Task: estimate the GGA-PBE result for BaHf2O5 (space group Cmmm, #65).
Answer: calculated band gap 3.28 eV

Q: What does HSE give for BiBrHgSe2 (space group C2/m, #12)?
A: The calculated band gap is 1.00 eV.

Q: What does HSE give for AgRb2S4V (space group Fddd, #70)?
A: The calculated band gap is 2.03 eV.

Task: estimate the HSE result for Li2ZnHfO4 (space group I-4).
Answer: calculated band gap 5.20 eV

Q: What does HSE06+D3 give for Cu2O2Tl (space group Imma, #74)?
A: The calculated band gap is 1.73 eV.

Task: estimate the HSE result for N6Ra (space group C2/c, #15).
Answer: calculated band gap 4.52 eV

Q: What does r²SCAN give for PbSc2 (space group I4/mmm, #139)?
A: The calculated band gap is 0.00 eV.

Q: What does HSE give for SiH3Cl (space group Cmc21)?
A: The calculated band gap is 6.78 eV.

Q: What does HSE give for Ba2LuVO6 (space group Fm-3m)?
A: The calculated band gap is 2.86 eV.

Q: What does HSE give for ordered CsBr0.5Cl0.5 (space group R-3m, #166)?
A: The calculated band gap is 5.76 eV.

Q: What does DD-RSH-CAM with spin-orbit coupling give for F6PTl (space group Pa-3, #205)?
A: The calculated band gap is 9.63 eV.

Q: What does HSE give for Cd2Sb2Sr (space group P-3m1, #164)?
A: The calculated band gap is 0.64 eV.

Task: estimate the r²SCAN+rVV10 result for Gd2CuO2N (space group Immm).
Answer: calculated band gap 0.65 eV

Task: estimate the r²SCAN result for Ba5HgPbPd (space group Fmmm, #69).
Answer: calculated band gap 0.00 eV

Task: estimate the r²SCAN+rVV10 result for CsRbCuSb (space group Ama2).
Answer: calculated band gap 1.55 eV

Task: estimate the HSE result for RbSiF5 (space group I4/mmm).
Answer: calculated band gap 9.12 eV

Task: estimate the HSE result for MoO8V2 (space group P-3m1, #164).
Answer: calculated band gap 2.55 eV

Q: What does HSE give for Ba2Sr2BiBr5 (space group Immm)?
A: The calculated band gap is 1.83 eV.

Q: What does HSE give for Ag2BaS4Si (space group I-42m, #121)?
A: The calculated band gap is 2.03 eV.
Measurements on it find a band gap of 2.32 eV (powder, diffuse reflectance).

Task: estimate the r²SCAN result for inverse spinel CuFe2O4 (space group Imma, #74).
Answer: calculated band gap 0.57 eV

Task: estimate the HSE result for CdP2 (space group I4122, #98).
Answer: calculated band gap 1.39 eV
Experiment gives CdP2 (P43212) a band gap of 2.02 eV (single crystal, 293 K).

Q: What does HSE give for Ba2GaTe5Y (space group Cmc21, #36)?
A: The calculated band gap is 1.09 eV.
As measured, Ba2GaTe5Y (Cmc21) has a band gap of 1.08 eV (powder, diffuse reflectance).

Task: estimate the r²SCAN+rVV10 result for MnO8Re2 (space group C2/m, #12).
Answer: calculated band gap 1.99 eV

Task: estimate the r²SCAN+rVV10 result for BiIrSe (space group Pca21).
Answer: calculated band gap 0.73 eV